Bi2TaO5F in Cm
functional: HSE
formation energy from the elements: -2.08 eV atom⁻¹

Pb2ScTaO6 (lead scandium tantalum oxide) in R3
functional: r²SCAN
formation energy from the elements: -2.60 eV atom⁻¹

Tl2MgO4 in Fd-3m
functional: HSE
formation energy from the elements: -1.14 eV atom⁻¹

La3Ni2N3 in I4/mmm
functional: GGA-PBE
formation energy from the elements: -0.98 eV atom⁻¹

CsCu3O2 in P63/mmc
functional: r²SCAN
formation energy from the elements: -0.81 eV atom⁻¹

Li2CrO3 in C2/m
functional: r²SCAN+U
formation energy from the elements: -2.16 eV atom⁻¹

Mn5Se2S3 in R-3m
functional: r²SCAN+rVV10
formation energy from the elements: -1.02 eV atom⁻¹

HfTiNi6 in P4/mmm
functional: r²SCAN
formation energy from the elements: -0.45 eV atom⁻¹

K2MnPdF6 in P4/m
functional: r²SCAN+U
formation energy from the elements: -2.59 eV atom⁻¹

Ti4RhCd in P4/mmm
functional: r²SCAN
formation energy from the elements: -0.35 eV atom⁻¹

Pt2Al5O10H3 in R-3m
functional: GGA-PBE
formation energy from the elements: -2.13 eV atom⁻¹

CsAsSO6 in Cmcm
functional: r²SCAN+rVV10
formation energy from the elements: -1.63 eV atom⁻¹

Ba2CrWO6 in I4/mmm
functional: r²SCAN
formation energy from the elements: -2.76 eV atom⁻¹

Pr2BeSiB6 in Amm2
functional: GGA-PBE
formation energy from the elements: -0.51 eV atom⁻¹

rock-salt europium monosulfide
functional: r²SCAN
formation energy from the elements: -2.46 eV atom⁻¹
measured: formation enthalpy -443.5 kJ/mol (rock-salt, 298 K)

CaHfNi4Si4 in P4/mmm
functional: r²SCAN
formation energy from the elements: -0.70 eV atom⁻¹

Cs2RbGdCl6 in P21/c
functional: r²SCAN+rVV10
formation energy from the elements: -2.52 eV atom⁻¹

NaY2F7 in Cmc21
functional: GGA-PBE
formation energy from the elements: -3.78 eV atom⁻¹

CoVO4 in Fmm2
functional: r²SCAN
formation energy from the elements: -1.80 eV atom⁻¹

Li2ZrTeO6 in R3
functional: GGA-PBE
formation energy from the elements: -2.08 eV atom⁻¹

Na2Si2O5 (disodium disilicate) in Ccc2
functional: r²SCAN
formation energy from the elements: -2.71 eV atom⁻¹
measured: Na2Si2O5 (phase not stated): formation enthalpy -2398 kJ/mol (298 K)

MgMnGe2O6 in C2/c
functional: r²SCAN+U
formation energy from the elements: -2.21 eV atom⁻¹

W2Ir6B in P-3m1
functional: r²SCAN
formation energy from the elements: -0.11 eV atom⁻¹

LiMn4GaSe6 in P63
functional: HSE
formation energy from the elements: -1.05 eV atom⁻¹

SrZn2As2 in P63/mmc
functional: r²SCAN
formation energy from the elements: -0.63 eV atom⁻¹

Cs2S (caesium sulphide) in P42/mnm
functional: GGA-PBE
formation energy from the elements: -0.95 eV atom⁻¹
measured: Cs2S (Pnma): formation enthalpy -339 kJ/mol, or -1.17 eV/atom (298 K)

CuMn2O4 in I41/a
functional: r²SCAN+U
formation energy from the elements: -1.64 eV atom⁻¹

CaPbTeO6 in P42nm
functional: r²SCAN
formation energy from the elements: -1.58 eV atom⁻¹

Th3UO8 in R-3m
functional: r²SCAN+U
formation energy from the elements: -4.13 eV atom⁻¹

Ni3Bi2S2 in Imma, spin-paired calculation
functional: r²SCAN
formation energy from the elements: -0.25 eV atom⁻¹

B2 HfCo in Pm-3m
functional: GGA-PBE
formation energy from the elements: -0.38 eV atom⁻¹
measured: formation enthalpy -95 kJ/mol (experimental value quoted from Guo and Kleppa)

CsCaBr2Cl in Imma
functional: GGA-PBE
formation energy from the elements: -2.11 eV atom⁻¹